Calculated properties

Task: estimate the DFT (PBE) result for B2 RuZr.
Answer: average volume per atom 17 A^3/atom
Measurements on it find a volume of 17.21 Å³/atom (diffraction).

Q: What does PET-MAD-S 1.6 (machine-learned potential) give for potassium metal [#229] (under 3 GPa pressure)?
A: The average volume per atom is 49 A^3/atom.
When K (Im-3m) at ambient pressure is measured, the volume is 72.23 Å³/atom (78 K, diffraction).

Task: estimate the optB88-vdW result for hafnium(IV) telluride [#186].
Answer: average volume per atom 32 A^3/atom

Task: estimate the DFT (r2SCAN) result for Nb2Ta3 [I4/mmm].
Answer: average volume per atom 18 A^3/atom

Task: estimate the PBEsol+D3(BJ) result for InSbSe$_2$Te [#160] ((0001) biaxial strain, ε = +1%).
Answer: average volume per atom 26 A^3/atom

Q: What does DFT (PBE) give for PdNiSi2 [Pmn21] (-1.5% uniaxial strain along [010])?
A: The average volume per atom is 14 A^3/atom.

Q: What does SevenNet-0 (machine-learned potential) give for SrRu2HfO6 [Fm-3m]?
A: The average volume per atom is 12 A^3/atom.

Task: estimate the DFT (PBE) result for silver gallium ditelluride [#122].
Answer: average volume per atom 32 A^3/atom
When AgGaTe2 (I-42d) is measured, the volume is 29.51 Å³/atom (diffraction).

Task: estimate the DFT (PBEsol) result for epsilon-iron monosilicide [#198].
Answer: average volume per atom 11 A^3/atom

Q: What does PET-MAD-S 1.6 (machine-learned potential) give for AlGa$_2$NSb$_2$ [#119] ((110) biaxial strain, ε = +1%)?
A: The average volume per atom is 22 A^3/atom.

Q: What does DFT (PBE) give for AgCu$_2$Sn [#187]?
A: The average volume per atom is 18 A^3/atom.

Q: What does rev-vdW-DF2 give for stannous oxide [#216]?
A: The average volume per atom is 20 A^3/atom.
Experiment gives SnO (P4/nmm) a volume of 18.13 Å³/atom (296 K, diffraction).

Task: estimate the SevenNet-l3i5+D3(BJ) (machine-learned potential) result for HfO$_6$Pb$_2$Ti [#99].
Answer: average volume per atom 14 A^3/atom

Task: estimate the DFT (PBE) result for RuNi [R-3m] (-0.75% biaxial strain in the (0001) plane).
Answer: average volume per atom 12 A^3/atom

Task: estimate the MACE-MPA-0 (machine-learned potential) result for ordered Hf$_{0.5}$Zr$_{0.5}$Se$_2$ [#11].
Answer: average volume per atom 24 A^3/atom

Q: What does PET-OMat-S (machine-learned potential) give for AgCoCs$_2$F$_6$ [#225]?
A: The average volume per atom is 18 A^3/atom.

Task: estimate the DFT (r2SCAN) result for VNbSi4 [C2/m].
Answer: average volume per atom 14 A^3/atom

Q: What does DFT (PBEsol) give for N$_2$TaV [#44]?
A: The average volume per atom is 10 A^3/atom.

Q: What does PET-OMat-S (machine-learned potential) give for Ru$_2$Si$_2$Y [#139] (under 8 GPa pressure)?
A: The average volume per atom is 16 A^3/atom.

Task: estimate the DFT (PBE) result for platinum.
Answer: average volume per atom 16 A^3/atom
Experiment gives Pt (Fm-3m) a volume of 15.08 Å³/atom (diffraction).

Q: What does SevenNet-l3i5 (machine-learned potential) give for Ge$_2$O$_4$S$_2$Sn [#1]?
A: The average volume per atom is 19 A^3/atom.

Q: What does DFT (PBEsol) give for CaO$_6$PbZr$_2$ [#123]?
A: The average volume per atom is 14 A^3/atom.

Task: estimate the revTPSS result for TiWMoAl [F-43m].
Answer: average volume per atom 15 A^3/atom

Q: What does PW91 give for Li5Cl4Br [I4/mmm] (at 8 GPa)?
A: The average volume per atom is 15 A^3/atom.

Task: estimate the SevenNet-0 (machine-learned potential) result for InAlGa2N3P [Pm] (-1% biaxial strain in the (001) plane).
Answer: average volume per atom 14 A^3/atom

Q: What does DFT (PBEsol) give for Ruddlesden-Popper distrontium stannate [#139] ((110) biaxial strain, ε = +0.8%)?
A: The average volume per atom is 15 A^3/atom.

Q: What does SevenNet-0 (machine-learned potential) give for ordered BaSi$_{1.5}$Ge$_{0.5}$ [#2]?
A: The average volume per atom is 27 A^3/atom.

Task: estimate the DFT (PBEsol) result for cesium thallium trichloride [#221].
Answer: average volume per atom 33 A^3/atom

Q: What does DFT (r2SCAN) give for copper?
A: The average volume per atom is 11 A^3/atom.
In experiments on Cu (Fm-3m), the volume is 11.49 Å³/atom (180 K, diffraction).

Task: estimate the PET-OMat-S (machine-learned potential) result for KRbSn2I6 [P4/mmm].
Answer: average volume per atom 49 A^3/atom

Task: estimate the MACE-MPA-0 (machine-learned potential) result for ordered Cd$_{0.5}$Zn$_{0.5}$Te [#115] (-0.5% uniaxial deformation along [100]).
Answer: average volume per atom 33 A^3/atom

Task: estimate the DFT (r2SCAN) result for CuZnAlAs2 [Pmmm].
Answer: average volume per atom 20 A^3/atom